DFT results

DFT (PBE) predicts that Hg3Cd3STe5 (#47) (P = 1.5 GPa) has a DOS near EF (about ±0.4 eV) of 0.369 states/eV per atom.
DFT (PBEsol) gives Ti3WGe8 (#38) a DOS near EF (about ±0.4 eV) of 0.559 states/eV per atom.
DFT-LDA gives MoRu2IrO8 (#35) a DOS near EF (about ±0.4 eV) of 0.466 states/eV per atom.
DFT-LDA predicts that HfTiOs2As2 (#38) (remark: doubtful: the average over energy may be far from the value at the Fermi level itself, and can even change the other way) has a DOS near EF (about ±0.4 eV) of 0.571 states/eV per atom.
DFT (PBE) predicts that Ta3Nb2VN6 (#143) (+2.4% biaxial (0001) strain at constant perpendicular cell length) has a DOS near EF (about ±0.4 eV) of 0.171 states/eV per atom, a strain energy of 26.66 meV per atom and an average in-plane stress (σxx + σyy)/2 (tensile > 0) of 15.11 GPa.
r2SCAN meta-GGA predicts that Ti8CN3 (#10) (P = 3 GPa) has a DOS near EF (about ±0.4 eV) of 0.486 states/eV per atom.
rSCAN predicts that K3BiNb2O9 (#99) (+2.4% isotropic strain within the (001) plane) has a DOS near EF (about ±0.4 eV) of 0.164 states/eV per atom.
DFT (PBEsol) gives chromium nitride (#139) (remark: doubtful) a DOS near EF (about ±0.4 eV) of 0.614 states/eV per atom.
r2SCAN meta-GGA gives Th5Sb3 (#193) (using the Th5Bi3 cell parameters) a DOS near EF (about ±0.4 eV) of 1.013 states/eV per atom.
DFT-LDA gives SnFe3Ge2 (#187) (↑↓↑↓ spin stacking of (0001) planes) a DOS near EF (about ±0.4 eV) of 0.765 states/eV per atom and a maximum atom-resolved spin moment of 1.782 μB.
r2SCAN meta-GGA predicts that YFe3 (R-3m) (+1.5% uniaxial strain along [0001], other dimensions held) has a DOS near EF (about ±0.4 eV) of 0.904 states/eV per atom, a spin polarization near the Fermi level of -65.88 %, a maximum atom-resolved spin moment of 2.726 μB, a strain energy of 2.282 meV per atom and a σ (uniaxial, tension positive) of 3.065 GPa. Measurements on unstrained YFe3 (R-3m) find an ordered moment of 1.77 μB (polycrystal, for Fe, 2 K, mean over Fe sites).
rev-vdW-DF2 gives Si6C5Ge (P3m1) (at 1.5 GPa) a DOS near EF (about ±0.4 eV) of 0.141 states/eV per atom.
DFT (PBE) predicts that NbSi7C8 (R3m) has a DOS near EF (about ±0.4 eV) of 0.155 states/eV per atom.
DFT (PBE) gives RuCoNi2Si8 (#8) (applied [100]–[010] shear of +3.6%) a DOS near EF (about ±0.4 eV) of 0.291 states/eV per atom, a strain energy of 2.357 meV per atom and a shear stress τ of 1.550 GPa.
DFT (PBE) gives TiMoN (#109) a DOS near EF (about ±0.4 eV) of 0.749 states/eV per atom and an energy difference ΔE with respect to the I-4m2 ordered configuration of -12.48 meV per atom.
r2SCAN meta-GGA gives Ti2NbAlC2 (#156) (P = 6 GPa) a DOS near EF (about ±0.4 eV) of 0.300 states/eV per atom.